{"compound": "K2Be(CO3)2", "space_group": "C2/c", "method": "r2SCAN+rVV10", "shear modulus [GPa]": 17, "Young's modulus [GPa]": 46}
{"compound": "CoF2", "space_group": "Pa-3", "observed": "CoF2 (P42/mnm): volume 11.68 Å³/atom (293 K, diffraction)", "method": "r2SCAN+U", "volume [Å³ per atom]": 10.7}
{"compound": "CaTiSiO5", "space_group": "Cmme, No. 67", "method": "DFT-r2SCAN", "calculated band gap [eV]": 3.56}
{"compound": "LuNi4Al", "space_group": "Cmmm, No. 65", "method": "DFT-r2SCAN", "shear modulus [GPa]": 78.3, "Young's modulus [GPa]": 202}
{"compound": "Sr2Y2Fe4O11", "space_group": "Pm, No. 6", "method": "DFT-r2SCAN", "formation energy [eV per atom]": -2.56}
{"compound": "Ti4Mn4H", "space_group": "P4/mmm", "method": "DFT-r2SCAN", "largest atomic moment [μB]": 2.38, "magnetisation [T]": 0.48, "size of the spin polarisation at Fermi level [%]": 56}
{"compound": "BiCoTe", "space_group": "P2_13, No. 198", "method": "DFT-r2SCAN", "net magnetic moment [μB per atom]": 0.00}
{"compound": "Ac2NiH6", "space_group": "P2_1/m, No. 11", "method": "DFT-r2SCAN", "net magnetic moment [μB per atom]": 0.00}
{"compound": "KO2", "space_group": "Immm, No. 71", "method": "DFT-HSE06", "largest atomic moment [μB]": 0.31, "magnetisation [T]": 0.00, "lead of parallel spins over the best other order [meV per magnetic atom]": -1}
{"compound": "CsTaF6", "space_group": "R-3, No. 148", "method": "DFT-r2SCAN", "density [g/cm³]": 4.90, "cohesive energy [eV/atom]": 5.28}
{"compound": "ScHf2Nb2N4", "space_group": "R-3m, No. 166", "method": "DFT-r2SCAN", "shear modulus [GPa]": 99.3, "Young's modulus [GPa]": 263}
{"compound": "WReB2", "space_group": "Amm2, No. 38", "method": "DFT-r2SCAN", "bulk modulus [GPa]": 364}